Computed values

[RPBE] NaFePd2O6 (C2/m), compare: mixture: V0 (RPBE) = 13.84 A^3/atom, E_form (GGA-RPBE) = -0.694 eV per atom, RPBE max. site moment = 1.26 μ_B
[RPBE] Y2Rh3Si (R-3m), compare: mixture: V0 (RPBE) = 17.88 A^3/atom, E_form (GGA-RPBE) = -0.928 eV per atom
[RPBE] IrAl₃ (#194), compare: elements: V0 (RPBE) = 15.84 A^3/atom, E_form (GGA-RPBE) = -0.650 eV per atom
[RPBE] CsBiHf₂O₆ (#26), compare: mixture: V0 (RPBE) = 17.41 A^3/atom, E_form (GGA-RPBE) = -2.409 eV per atom
[RPBE] C15 CaNi₂ (#227), compare: elements: V0 (RPBE) = 16.16 A^3/atom, E_form (GGA-RPBE) = -0.161 eV per atom, RPBE max. site moment = 0.00 μ_B
[RPBE] Ba3CeNiO6 (R-3c), compare: mixture: V0 (RPBE) = 17.15 A^3/atom, E_form (GGA-RPBE) = -2.338 eV per atom, RPBE max. site moment = 1.50 μ_B
[RPBE] Ra3AsI3 (Pmmm), compare: mixture: V0 (RPBE) = 54.83 A^3/atom, E_form (GGA-RPBE) = -1.518 eV per atom
[RPBE] cotunnite HfO₂ (#62), compare: structure: V0 (RPBE) = 10.45 A^3/atom, E_form (GGA-RPBE) = -3.102 eV per atom [observed: HfO2 (P21/c): volume 11.53 Å³/atom (diffraction); HfO2 (monoclinic, P21/c): formation enthalpy -1117.6 kJ/mol (298 K, combustion calorimetry)]
[RPBE] Sr₃Sc₂Si₃O₁₂ (#230), compare: mixture: V0 (RPBE) = 13.05 A^3/atom, E_form (GGA-RPBE) = -2.941 eV per atom
[RPBE] PtBrCl (#2), compare: mixture: V0 (RPBE) = 36.04 A^3/atom, E_form (GGA-RPBE) = -0.303 eV per atom
[RPBE] Ba₂SrV₂O₈ (#166), compare: mixture: V0 (RPBE) = 16.59 A^3/atom, E_form (GGA-RPBE) = -2.738 eV per atom